First-principles data

Measurements on SiO2 (P3221) find a volume of 12.57 Å³/atom (diffraction). With PBE, we obtain for SiO2 in I41/amd an average volume per atom of 8.9 A^3/atom.